Computed values

DFT-PBEsol predicts that NbMo (Pm-3m) has a bulk modulus of 234 GPa.
DFT-PBEsol predicts that Fe3TeO6 (R3, No. 146) has an energy of formation of -1.09 eV per atom.
HSE06@PBE predicts that a sheet of Pb3GeSe4 (remark: doubtful) has an electron affinity of 2.77 eV.
DFT-HSE06 predicts that MnH2O2 (P-3m1) (on the lattice of MgH2O2) has a largest spin moment on one atom of 4.226 μB. In experiments on unstrained MnH2O2 (P-3m1), the ordered moment is 4.95 μB (powder, for Mn, low-temperature magnetic structure determination).
rev-vdW-DF2 predicts that WMo3S8 (Pmm2, No. 25) ((010) in-plane biaxial strain of +1%) has a volume of 18.2 Å³ per atom.
MACE-MPA-0 (machine-learned potential) gives VNbO4 (Cmmm, No. 65) (under uniaxial strain of +1.2% in the [100] direction) a volume of 11.7 Å³ per atom.
B3PW91 gives hawleyite (CdS) ((110) in-plane biaxial strain of -0.5%) a calculated band gap of 2.33 eV. In experiments on unstrained CdS (cubic, F-43m), the band gap is 2.5 eV (298 K).
GFN1-xTB (tight binding) predicts that Ga2AlAs3 (P3m1) (+2.4% biaxial strain in the (0001) plane) has a lowest optical phonon at the zone centre (negative if imaginary) of 45.11 cm⁻¹.
MACE-MPA-0 (machine-learned potential) gives AgInCr4Se8 (F-43m, No. 216) ((111) in-plane biaxial strain of -2.25%) an energy relative to the unstrained cell of 7.610 meV/atom and a mean in-plane stress, positive in tension of -2.406 GPa.
optB88-vdW gives Ru2WVO8 (Cmmm, No. 65) (lattice fixed to that of Hf2WVO8) a density of states within about 0.4 eV of the Fermi level of 0.934 states/eV per atom and a largest spin moment on one atom of 0.000 μB.
PET-OMAD-S (machine-learned potential) predicts that Sn2GeSi2 (Imm2, No. 44) (under uniaxial strain of +2.4% in the [100] direction) has a volume of 26.1 Å³ per atom.
GFN1-xTB (tight binding) gives Pb6SeTe5 (P2/m, No. 10) a volume of 29.4 Å³ per atom.
DFT-PBE gives CoNi3Si8 (Pm-3m, No. 221) ((001) in-plane biaxial strain of +1%) a calculated band gap of 0.00 eV.
RPBE gives YScAlN3 (Imm2, No. 44) ((010) in-plane biaxial strain of -1%) a calculated band gap of 0.62 eV.
DFT-r2SCAN predicts that KAlHf2O6 (Amm2, No. 38) has a mean electron mass of 0.57 electron masses.
DFT-PBE predicts that Sc4AlN5 (R-3m) (-3.6% biaxial strain in the (0001) plane, other dimensions held) has a mean distance to the nearest neighbour of 2.152 Å, a shortest distance from Al to its first shell of neighbours of 2.075 Å and a longest distance from Al to its first shell of neighbours of 2.075 Å.